| Compound | Symmetry | Case | Method | Remark | Static relative permittivity | observed |
|---|---|---|---|---|---|---|
| elpasolite Cs2LiLaCl6 | Fm-3m | on the lattice of Cs2LiYCl6 | GGA-PBE | - | 10.0 | - |
| hafnium(IV) silicate (HfSiO4) | F-43m | at 1.5 GPa | GGA-PBEsol | - | 3.8 | HfSiO4 (amorphous) at ambient pressure: static permittivity 11 |
| ordered ZnTe0.5Se0.5 | P-4m2 | -0.5% biaxial strain in the (100) plane | GGA-PBE | doubtful | 11.7 | - |
| ordered Hf0.25Zr0.25Ti0.5O2 | P2 | - | GGA-PBEsol | - | 24.3 | - |
| ordered Cs0.5Na0.5Cl | R-3m | +3% biaxial strain in the (0001) plane, other dimensions held | GGA-PBE | - | 10.1 | - |
| ordered Sn0.5Si0.5O2 | P2_1/c | at 8 GPa | GGA-PBEsol | - | 13.7 | - |
| zinc-blende GaN | F-43m | - | GGA-PBE | - | 11.0 | static permittivity 9.4 (zincblende, 300 K) |
| ordered Mg0.5Cd0.25Zn0.25S | Pm | on the lattice of Mg2CdZnSe4 | GGA-PBE | - | 10.9 | - |
| ordered Mg0.5Cd0.5S | R-3m | -2.4% uniaxial strain along [11-20] | GGA-PBE | - | 24.1 | - |
| HfNF | F-43m | -1.2% uniaxial strain along [111] | GGA-PBEsol | - | 29.3 | - |
| ordered PbZr0.5Ti0.5O3 | Pmm2 | started as Pmm2 | GGA-PBE | - | 142.7 | PbZr0.5Ti0.5O3 (alloy): static permittivity 1800 |
| aluminum(III) oxide (Al2O3) | R3m | - | GGA-PBE | - | 13.9 | Al2O3 (hexagonal, R-3c): static permittivity 9.4 |
| ordered In0.5Sc0.5N | P3m1 | - | GGA-PBEsol | - | 13.0 | - |
| YSc2Ga2N5 (yttrium scandium gallium nitride) | R-3m | - | GGA-PBEsol | - | 48.2 | - |
| cubic rubidium magnesium trifluoride | - | - | GGA-PBE | - | 6.7 | - |
| CdZnS2 | P-4m2 | - | GGA-PBEsol | - | 9.6 | - |
| ordered In0.5AlGa0.5O3 | R3 | - | GGA-PBE | - | 13.7 | - |
| Al6PAs5 | P3m1 | - | GGA-PBEsol | - | 11.4 | - |
| ordered MgS0.5Se0.5 | P3m1 | at 4 GPa | GGA-PBE | - | 6.7 | - |
| ordered Ge0.5Si0.5C | P3m1 | - | GGA-PBEsol | - | 10.8 | - |
| ordered MgSi0.5Ge0.5O3 | R3 | +1.5% biaxial strain in the (0001) plane, other dimensions held | DFT-LDA | - | 10.3 | - |
| LaCuOSe | P4/nmm | - | GGA-PBE | - | 23.1 | - |
| BaK2S2 | P-3m1 | - | GGA-PBEsol | - | 10.2 | - |
| NaIO2F2 | Cmcm | +2.4% biaxial strain in the (010) plane | GGA-PBEsol | - | 9.1 | - |
| magnesium metasilicate (MgSiO3) | R3c | -2.4% biaxial strain in the (0001) plane | GGA-PBE | - | 12.1 | unstrained MgSiO3 (enstatite, Pbca): static permittivity 8.23 |
| MgZnO2 | P4mm | - | GGA-PBEsol | - | 15.9 | - |
| ScAl3N4 | Pm-3m | - | r²SCAN | - | 34.3 | Al0.75Sc0.25N (wurtzite, P63mc): static permittivity 12.5 (film, along c, impedance spectroscopy) |
| zinc-blende cadmium monosulfide | F-43m | at 4 GPa | GGA-PBEsol | doubtful | 9.3 | CdS (P63mc) at ambient pressure: static permittivity 9.53 (single crystal, SAW substrate) |
| TiGeO4 | Pnc2 | - | GGA-PBE | - | 28.2 | - |
| tungsten(IV) sulfide (WS2) | P6_3/mmc | -0.8% biaxial strain in the (0001) plane | PBE+D3(BJ) | - | 11.6 | - |
| hafnium germanate (HfGeO4) | Cmmm | - | GGA-PBE | - | 22.0 | - |
| ice VIII (dihydrogen monoxide) | - | +1% biaxial strain in the (001) plane | PBE+D3(BJ) | - | 4.6 | unstrained H2O (ice I, P63/mmc): static permittivity 99 |